Computed values

[hybrid DFT (HSE06)] V2O5 [P21/m]: calculated minimum vertical gap between the valence and conduction bands = 3.51 eV; vs measured: V2O5 (Pmmn): smallest direct gap = 2.3 eV (powder, diffuse reflectance)
[G₀W₀@r²SCAN, before the exciton] Be15SiB2C6 [P-4m2]: calculated G₀W₀ quasiparticle gap (excitonic effects neglected) = 1.30 eV